Computed values

## Ba₂Sr₃Pd (space group Immm, #71)
DFT-HSE06 results
remark: doubtful: it includes the strain energy of another functional's geometry
enthalpy of formation: -0.26 eV/atom

## UPtGa (space group P-62m, #189)
DFT-PBEsol results
enthalpy of formation: -0.54 eV/atom

## Sr₃AlO (space group Pm-3m, #221)
DFT-HSE06 results
enthalpy of formation: -1.16 eV/atom

## Ta5Ge (space group Cmmm)
OFR2 results
remark: doubtful: it includes the strain energy of another functional's geometry
enthalpy of formation: -0.10 eV/atom

## CuAg₄Au₃Al (space group Cm, #8)
DFT-HSE06 results
enthalpy of formation: -0.10 eV/atom

## Ta₃V₃RhNi (space group R3, #146)
DFT-HSE06 results
enthalpy of formation: -0.24 eV/atom

## Ba₈Ca (space group I4/mmm, #139)
DFT-PBEsol results
enthalpy of formation: 0.03 eV/atom

## SrPbZn₂O₂S₂ (space group P3m1, #156)
rev-vdW-DF2 results
enthalpy of formation: -1.53 eV/atom

## Ta₂Mo₅C₃N₄ (space group P-6m2, #187)
DFT-HSE06 results
enthalpy of formation: -0.32 eV/atom

## KSrBi (space group P6₃/mmc, #194)
DFT-HSE06 results
remark: doubtful: it includes the strain energy of another functional's geometry
enthalpy of formation: -0.80 eV/atom

## Ba₆Sn₃AlIn₂ (space group Cm, #8)
DFT-r2SCAN results
enthalpy of formation: -0.52 eV/atom

## Zr₃TaSe₈ (space group R-3m, #166), nanosheet, 1-layer-thick film
r2SCAN+D3(BJ) results
enthalpy of formation: -1.30 eV/atom

## BaSr₂Au₆ (space group P6/mmm, #191)
DFT-r2SCAN results
enthalpy of formation: -0.80 eV/atom

## ZrRu (space group Cmcm, #63)
RPA@r2SCAN results
enthalpy of formation: -0.52 eV/atom
experimental value: ZrRu (Pm-3m): formation enthalpy -137 kJ/mol (calorimetry)

## Ta2NbRu (space group Fm-3m)
r2SCAN-L results
remark: doubtful: it includes the strain energy of another functional's geometry
enthalpy of formation: -0.26 eV/atom

## Ti₃Cu₆Al (space group Amm2, #38)
DFT-PBEsol results
enthalpy of formation: -0.15 eV/atom

## ordered Cs₀.₅Rb₀.₅K₂OCl (space group P4/m, #83)
optB88-vdW results
enthalpy of formation: -1.77 eV/atom

## NbW2Mo4 (space group Fmmm)
DFT-HSE06 results
remark: doubtful: it includes the strain energy of another functional's geometry
enthalpy of formation: -0.03 eV/atom

## ordered Sn₀.₆Si₀.₁Ge₀.₃ (space group Imm2, #44)
DFT-r2SCAN results
enthalpy of formation: 0.07 eV/atom

## ordered Y₂HfAs₂.₅P₀.₅ (space group Cm, #8)
BEEF-vdW results
remark: doubtful: it includes the strain energy of another functional's geometry
enthalpy of formation: -1.35 eV/atom

## rhombohedral KO₃I
DFT-r2SCAN results
remark: doubtful
enthalpy of formation: -1.10 eV/atom
experimental value: KO3I (P1): formation enthalpy -508 kJ/mol (298 K)

## TiCoAl4 (space group Amm2)
DFT-PBEsol results
enthalpy of formation: -0.35 eV/atom

## CdSbAsO5 (space group P-1)
MACE-MPA-0 (machine-learned potential) results
enthalpy of formation: -1.46 eV/atom

## CsGaBr₄ (space group Pnma, #62)
r2SCAN+D3(BJ)-ATM results
enthalpy of formation: -1.60 eV/atom

## ordered Be₂Hf₀.₂₅Zr₀.₇₅ (space group Fmmm, #69)
PET-OMAD-S (machine-learned potential) results
enthalpy of formation: -0.16 eV/atom

## LaCO₃F (space group P-62m, #189)
SevenNet-l3i5 (machine-learned potential) results
enthalpy of formation: -2.75 eV/atom

## Zr₂PdGe₂ (space group P4/mbm, #127)
DFT-HSE06 results
remark: doubtful: it includes the strain energy of another functional's geometry
enthalpy of formation: -0.92 eV/atom

## Cs₂NaScH₆ (space group Fm-3m, #225)
PET-MAD-S 1.6 (machine-learned potential) results
enthalpy of formation: -0.37 eV/atom

## CrSb₃Se₈ (space group R-3m, #166)
mBEEF results
remark: doubtful: it includes the strain energy of another functional's geometry
enthalpy of formation: -0.24 eV/atom

## A15 Cr₃Pt
SevenNet-0 (machine-learned potential) results
enthalpy of formation: -0.11 eV/atom

## Zr2N2O (space group I4/mmm)
SevenNet-l3i5 (machine-learned potential) results
enthalpy of formation: -2.06 eV/atom

## alpha-UO3 (space group P-3m1)
DFT-HSE06 results
enthalpy of formation: -3.09 eV/atom
experimental value: UO3 (δ, Pm-3m): formation enthalpy -290 kcal/mol (298 K, solution calorimetry)